First-principles data

Ag4TiTe4 (I-42m)
functional: DFT-HSE06
bulk elastic modulus: 35 GPa

cubic MgCd3O4 (P-43m), +0.75% uniaxial strain along [110]
functional: DFT-PBEsol
remark: without LO-TO splitting
highest optical phonon frequency at Γ: 489 cm⁻¹

orthorhombic InGaAlAs3 (C2221)
functional: DFT-PBEsol
remark: doubtful: two programs disagree under PBEsol
average high-frequency dielectric constant: 12.73
polarization-averaged long-wavelength refractive index: 3.569

cuprite (Cu2O), +0.75% uniaxial strain along [111]
functional: DFT-r2SCAN
unit-cell parameter a: 4.246 Å
mass per unit volume: 6.207 g/cm3
average nearest-neighbor distance: 1.839 Å
minimum first-shell coordination distance d_min of Cu: 1.838 Å
longest Cu–neighbour distance in the first coordination sphere: 1.840 Å
mean strain normal to the load axis: -0.358 %
experiment: unstrained Cu2O (Pn-3m): density 6 g/cm³ (293 to 298 K); unstrained Cu2O (cubic, Pn-3m): a = 4.26 Å

Y2Sc2Se3S (Pm), -3% biaxial strain in the (001) plane
functional: DFT-PBEsol
lowest zone-center optical phonon frequency (negative if imaginary): 99.17 cm⁻¹

Be2Cd2ZnHgS6 (Cm)
functional: vdW-DF-cx+U
remark: doubtful: it includes the strain energy of another functional's geometry
formation energy referenced to the P3m1 phases of BeCdHgS3 and BeCdZnS3: -0.609 meV atom⁻¹

cubic V3W (Fm-3m)
functional: DFT-PBEsol
electronic DOS in a window of about ±0.2 eV centered on the Fermi energy: 1.355 states/eV per atom
mean Fermi speed: 4.436 10⁵ m/s
directionally averaged bare plasma frequency: 8.030 eV
direction-averaged ρλ: 4.131 10⁻¹⁶ Ω m²

rhombohedral BaMgCu2 (R-3m)
functional: PET-OMat-S (machine-learned potential)
elastic constant C44: 10.97 GPa
Poisson's ratio from the Hill-averaged bulk and shear moduli: 0.329
longitudinal wave velocity of the polycrystalline aggregate: 3.419 km s⁻¹
transverse elastic wave velocity in the polycrystal: 1.726 km s⁻¹
Debye temperature from elastic wave velocities: 197.2 K

cubic Ba4TeO3 (Pm-3m)
functional: PET-MAD-S 1.6 (machine-learned potential)
remark: doubtful: the cell and its end members may not have kept one structure
formation energy referenced to the Fm-3m phases of BaO and BaTe: 547.4 meV atom⁻¹

tetragonal SrNbIr2Al (I-4m2)
functional: PET-MAD-S 1.6 (machine-learned potential)
V/N: 20 Å³/atom

PtMn (Pm-3m), on the lattice of NiMn
functional: DFT-r2SCAN
average nearest-neighbor distance: 2.528 Å
⟨d⟩ from the Pt site to its 8 NNs: 2.528 Å

4H-SiC (P63mc), +1.5% shear strain between [0001] and [1-100]
functional: DFT (LDA)
remark: without LO-TO splitting
highest optical phonon frequency at Γ: 918 cm⁻¹
experiment: unstrained SiC (3-layer polytype, F-43m): highest zone-centre phonon 795 cm⁻¹ (Raman)